VCsOBr2Cl2 (#5)
functional: r²SCAN+D3(BJ)-ATM
remark: doubtful: it includes the strain energy of another functional's geometry
energy of mixing from CsVOCl4 and CsVOBr4 in the C2 structure: 0.367 meV/atom

ζ′-SnAu5
functional: DFT-HSE06
volume: 18.4 Å³ per atom
measured: volume 17.88 Å³/atom (diffraction)

LiIn3As2Te2 (P-4m2)
functional: optB86b-vdW
electron effective mass: 0.04 electron masses

WHf2 (#12)
functional: DFT-HSE06
formation energy: 0.15 eV per atom

YBaF5 (#123)
functional: HISS
theoretical smallest direct gap: 9.820 eV

TaNb3CN3 (P3m1)
functional: DFT-HSE06
formation energy: -0.59 eV per atom

PbSr3S (#221)
functional: DFT-r2SCAN
volume: 36.5 Å³ per atom

AgCaSb (#216)
functional: PET-OMat-S (machine-learned potential)
formation energy: -0.64 eV per atom

La4InAgS8 (F-43m)
functional: PET-OMAD-S (machine-learned potential)
energy of mixing from La5AgS8 and In5AgS8 in the F-43m structure: 12.22 meV/atom
Poisson's ratio (Hill average): 0.403
longitudinal speed of sound in a polycrystal: 3.958 km/s
transverse speed of sound in a polycrystal: 1.597 km/s
elastic Debye temperature: 178.2 K

WSe2 (#166)
functional: DFT-HSE06
theoretical band gap: 0.00 eV
measured: WSe2 (2H): band gap 1.2 eV (indirect, bulk)

Ni2Co4Li3Ge3 (#44)
functional: PET-OMat-S (machine-learned potential)
bulk modulus: 146 GPa

In2CdSiO6 (#146), (0001) in-plane biaxial strain of +1.5%
functional: DFT-HSE06
theoretical band gap: 2.85 eV